1. 3C-SiC (F-43m), +3% uniaxial strain along [110]: GFN1-xTB (tight binding) atomic volume 11.5 Å³/atom; vs expt.: unstrained SiC (F-43m): volume 10.35 Å³/atom (diffraction)